## Sc6Rh4Sn (P-6m2)
DFT-r2SCAN results
average volume per atom: 19 Å³ per atom

## ScCaSi (I4/mmm, #139)
DFT-r2SCAN results
average volume per atom: 24 Å³ per atom

## Ni2Zr3Sc (Cmmm, #65)
DFT-r2SCAN results
average volume per atom: 18 Å³ per atom

## CaCCl (C2/m, #12)
DFT-r2SCAN results
average volume per atom: 22 Å³ per atom

## akimotoite (MgSiO3)
DFT-HSE06 results
average volume per atom: 9 Å³ per atom
measured: volume = 8.75 Å³/atom (diffraction)

## AlTh2LiSi2 (P-6m2, #187)
DFT-r2SCAN results
average volume per atom: 21 Å³ per atom

## Ge4HBr3·2H2O (P1, #1)
r2SCAN+rVV10 results
average volume per atom: 19 Å³ per atom

## LuRhO3 (Pnma)
DFT-r2SCAN results
average volume per atom: 11 Å³ per atom

## hawleyite (CdS)
DFT-r2SCAN results
average volume per atom: 25 Å³ per atom
measured: volume = 24.81 Å³/atom (diffraction)

## NaAu2Si2 (I4/mmm)
DFT-r2SCAN results
average volume per atom: 19 Å³ per atom

## BeNaN (P63/mmc, #194)
DFT-r2SCAN results
average volume per atom: 10 Å³ per atom

## Sn2Mo3Ti3 (R32, #155)
DFT-r2SCAN results
average volume per atom: 17 Å³ per atom

## HgNa2SiS4 (I-4, #82)
r2SCAN+rVV10 results
average volume per atom: 24 Å³ per atom

## C2H (P-3m1, #164)
DFT (LDA) results
average volume per atom: 6 Å³ per atom

## Al5CuCoSc (I4mm, #107)
DFT-PBEsol results
average volume per atom: 15 Å³ per atom

## CuPt2LiH (P4/mmm, #123)
DFT-r2SCAN results
average volume per atom: 11 Å³ per atom

## BiMg2RbTe (I4mm, #107)
r2SCAN+rVV10 results
average volume per atom: 34 Å³ per atom

## alpha-ThCl4
r2SCAN+rVV10 results
average volume per atom: 26 Å³ per atom
measured: ThCl4 (I41/amd): volume = 26.98 Å³/atom (diffraction)

## BeZr2P2 (P63/mmc, #194)
DFT-r2SCAN results
average volume per atom: 16 Å³ per atom

## BaMgAs2O7 (P-1)
r2SCAN+rVV10 results
average volume per atom: 13 Å³ per atom

## MoAlSi (Fdd2)
DFT-r2SCAN results
average volume per atom: 14 Å³ per atom

## CuSeCN (P63mc, #186)
DFT-r2SCAN results
average volume per atom: 20 Å³ per atom

## AuPtLi2 (Imm2, #44)
DFT-r2SCAN results
average volume per atom: 14 Å³ per atom

## Mo2ZnLi2N4 (P-3m1, #164)
DFT-r2SCAN results
average volume per atom: 9 Å³ per atom

## Sr2LuSbO6 (R-3)
DFT-r2SCAN results
average volume per atom: 14 Å³ per atom

## δ-PbRbI3
r2SCAN+rVV10 results
average volume per atom: 42 Å³ per atom

## CsZnSb (P63/mmc)
DFT-r2SCAN results
average volume per atom: 37 Å³ per atom

## Tl4HgI6 (P4/mnc)
r2SCAN+rVV10 results
average volume per atom: 37 Å³ per atom
measured: volume = 37.56 Å³/atom (diffraction)

## double perovskite WCdBa2O6
DFT-HSE06 results
average volume per atom: 15 Å³ per atom

## CdAgTlSe2 (P3m1, #156)
r2SCAN+rVV10 results
average volume per atom: 27 Å³ per atom

## AlCoH6 (R-3, #148)
DFT-PBEsol results
average volume per atom: 6 Å³ per atom

## Rb3P4F3 (P2/m, #10)
r2SCAN+rVV10 results
average volume per atom: 20 Å³ per atom